DFT results

As measured, unstrained Au3Cu (Pm-3m) has a volume of 17.07 Å³/atom (diffraction). EAM (force field) predicts that Au3Cu in No. 139 (+2.4% (100) biaxial strain) has a volume of 15.4 Å³/atom.
PBEsol gives MgGeSe2 in No. 164 a lowest optical phonon at the zone centre (negative if imaginary) of 71.36 cm⁻¹.
When GaN (wurtzite, P63mc) is measured, the band gap is 3.44 eV (300 K). MGGAC gives gallium nitride in No. 136 a calculated band gap of 2.64 eV.
r2SCAN predicts that Ag3Cu in No. 139 has a volume of 15.9 Å³/atom.